Computed values

- K₂HfSi₃O₉·H₂O (P2₁2₁2₁): HSE06 calculated band gap 6.81 eV
- La2CuSiSe (P63/mmc): r²SCAN net spin moment 0.00 μB per atom
- CaB₂C₁₄ (Fmm2): r2SCAN, harmonic softest optical mode frequency at the Γ point (r2SCAN, negative for an unstable mode) 90 cm^-1, highest optical phonon frequency at the Gamma point calculated with r2SCAN without LO/TO splitting 1522 cm^-1, r2SCAN frequency of the softest cell-doubling mode (imaginary shown as negative) 41 cm^-1, frequency of the most unstable phonon mode from r2SCAN (negative, or 0 if all modes are stable) 0 cm^-1, highest lattice vibrational frequency from the r2SCAN meta-GGA 1553 cm^-1, first moment of the normalized r2SCAN phonon density of states 845 cm^-1
- Mg₄P₆ON₁₂ (I-43m): r²SCAN E_form -1.08 eV per atom
- BiO₂ (bismuth tetroxide) (C2/c): AMSET without the carriers' screening of phonons (r2SCAN's bands fitted to HSE06's, with spin-orbit coupling) polar optical phonon (POP) fraction of intrinsic electron scattering at 900 K 91 %, thermoelectric power factor (PF) anisotropy ratio, best/worst axis, with electron doping optimised for the best axis (AMSET, T = 900 K) 1.9, maximum n-type power factor along the best axis at 900 K (AMSET) 5.2 μW/(cm K²), σ (AMSET, ne = 10¹⁹ cm⁻³, T = 900 K) 5 S/cm, electron mobility at n = 10¹⁹ cm⁻³ and 900 K (AMSET) 3 cm²/Vs
- HgI₂ (mercury(II) iodide) (P6₃/mmc): G0W0 with spin-orbit coupling calculated band gap 1.30 eV; vs measured: HgI2 (alpha, tetragonal): band gap 2.13 eV
- Ti3W (Fm-3m): r²SCAN volume 16.5 Å³/atom
- Al₃Ge₂Sb₃ (R3m): r²SCAN bulk modulus 57 GPa
- Cu2MgTe2 (P-3m1): r²SCAN shear modulus μ 24 GPa, Young modulus 63 GPa
- LiNiO₂ (lithium nickelate) (C2/m): HSE06 calculated direct gap Eg^dir 2.67 eV, crystal density 4.89 g/cc; vs measured: LiNiO2 (R-3m): band gap 0.4 eV (powder), density 4.8 g/cm³
- Cs₂BiSb (P2₁2₁2₁): r²SCAN volume 50.1 Å³/atom
- anti-Ruddlesden-Popper Sr4Sb2O (I4/mmm): r2SCANh volume 30.6 Å³/atom